{"formula": "WSSe", "case": "isolated sheet, +1% in-plane biaxial strain", "xc": "PBE", "lowest optical phonon frequency at Γ (imaginary shown as negative) [cm^-1]": 195.6}
{"formula": "B2NSb", "sg": "R3m", "xc": "PBEsol", "ΔHf [eV atom⁻¹]": 0.69}
{"formula": "NaBaSnBiO6", "sg": "F-43m", "xc": "revPBE", "remark": "doubtful", "DOS near EF (about ±0.2 eV) [states/eV per atom]": 0.135}
{"formula": "Te-I", "case": "3 GPa", "xc": "r2SCAN+rVV10", "remark": "doubtful: the gap is so narrow that the bands may be crossed or inverted", "calculated Eg (direct) [eV]": 0.054, "measured": "Te (P3221) at ambient pressure: band gap 0.33 eV"}
{"formula": "LaGeAlTiO₆", "sg": "No. 216", "xc": "r²SCAN", "remark": "doubtful", "harmonic average of the effective mass of holes over crystal directions [m₀]": 1.221}
{"formula": "PdCo₂RuGe₂", "sg": "No. 187", "xc": "LDA", "DOS near EF (about ±0.2 eV) [states/eV per atom]": 0.997, "largest atomic spin magnetic moment [μB]": 0.000, "spin polarization ratio near the Fermi energy [%]": -38.63}
{"formula": "Nb₂Pt₃Co₃", "sg": "No. 115", "xc": "MACE-MPA-0 (machine-learned potential)", "remark": "without LO-TO splitting", "highest-frequency Γ mode without LO–TO splitting [cm^-1]": 221}
{"formula": "KMgP", "sg": "No. 129", "xc": "HSE06", "calculated Eg (direct) [eV]": 2.685}
{"formula": "PbHgS₂", "sg": "No. 156", "xc": "LDA", "ΔHf [eV atom⁻¹]": -0.31}
{"formula": "Al₃BN₄", "sg": "No. 215", "xc": "LDA", "Hill shear modulus [GPa]": 151.6, "Young's modulus (Voigt–Reuss–Hill average) [GPa]": 376.1, "elastic constant C11 [GPa]": 366.1, "elastic constant C12 [GPa]": 179.5, "elastic constant C44 [GPa]": 209.8}
{"formula": "WTaS4", "sg": "P-3m1", "xc": "PBE+D3(BJ)", "DOS near EF (about ±0.4 eV) [states/eV per atom]": 0.315, "Hill shear modulus [GPa]": 37.71, "Young's modulus (Voigt–Reuss–Hill average) [GPa]": 94.14, "elastic constant C11 [GPa]": 222.8, "elastic constant C12 [GPa]": 62.92, "elastic constant C13 [GPa]": 7.71}
{"formula": "Zr₂TiGeO₈", "sg": "No. 8", "case": "ε_biax = -3.6% in the (010) plane, all other strains zero", "xc": "GLLB-SC", "calculated Eg (direct) [eV]": 5.612}